DFT results

Formula, Space group, Case, Method, Remark, Result, measured
Ge3Si2C3, "Fmm2, no. 42", "neutral V_Si, periodic cell with 64 atoms", HSE06, -, mean outward NN displacement Δr around the defect 0.034 Å; greatest distance moved by any host atom 1.934 Å, -
CaNb3O6, "Immm, no. 71", "Cl_O (site 3 of 3), sublattice concentration 1/24", HSE06, -, substitution energy 4.36 eV, -
Ti2Ni, Fd-3m, -, AM05, -, mean density of states in a window of roughly ±0.4 eV centred on EF 1.472 states/eV per atom, -
ScHfRhZn, "F-43m, no. 216", -, PBEsol+DMFT, -, max. long-lived d moment (PM state) 0.043 μ_B; max. instantaneous d moment 1.223 μ_B, -
L12 ScRh3, -, "(111) face, 9.0-Å-thick slab", r2SCAN+SOC, -, mean density of states in a window of roughly ±0.2 eV centred on EF 0.846 states/eV per atom, -
MgCr5Se8, I-4m2, "S substituting for Se (next to 4 Cr), 1 in 16", PBEsol, -, substitution energy -0.30 eV, -
β-zinc diphosphide, -, "In_Zn (site 1 of 2), sublattice concentration 1/8", PBEsol, -, calculated maximum bandgap in the neighbourhood of the Fermi energy 0.610 eV; calculated gap between the highest occupied and lowest unoccupied levels 0.000 eV, "undoped ZnP2 (beta, monoclinic, P21/c): band gap 1.6 eV (exciton optical spectroscopy)"
Ba2Mg2AsPH2, "P31m, no. 157", -, mBEEF, -, conduction-band effective mass 0.49 m_e, -
La6AuAg2, "P-3m1, no. 164", "(10-10) face, 9.4-Å-thick slab", MS1, -, work function φ 2.85 eV, -
lanthanum monosilicide, "Cmcm, no. 63", -, r2SCAN+D3(BJ), -, mean density of states in a window of roughly ±0.4 eV centred on EF 0.637 states/eV per atom, -
KTlCl2, Fm-3m, "(110) surface, 8.0 Å film", r2SCAN, -, ionisation energy 5.90 eV, -
Ir10NiPd, "I4/mmm, no. 139", -, r2SCAN, -, crystal density 20.52 g/cm³; avg. NN distance rNN 2.696 Å; unit-cell edge length a 3.844 Å; lattice constant c 22.86 Å; avg. distance from Ni to its 12 NNs 2.703 Å; avg. distance from Pd to its 12 NNs 2.703 Å, -
perovskite potassium tantalum oxide, -, "Re_Ta, sublattice concentration 1/7", r2SCAN, -, unit-cell edge length a 3.986 Å; mean dopant-site bond length (CN = 6) 1.970 Å; change in average atomic volume -0.738 %, -
A15 V3Pd, "Pm-3n, no. 223", -, r2SCAN, -, mean density of states in a window of roughly ±0.4 eV centred on EF 1.269 states/eV per atom, -
Ti4Pd4Au3, "I4/mmm, no. 139", -, GAM, doubtful: it includes the strain energy of another functional's geometry, formation energy per atom -0.31 eV atom⁻¹, -
ZnGaBi, "F-43m, no. 216", "neutral Bi_Ga, supercell size: 24 atoms, reference: pure elements", HSE06, doubtful: it includes the strain energy of another functional's geometry, formation energy E_f 0.85 eV, -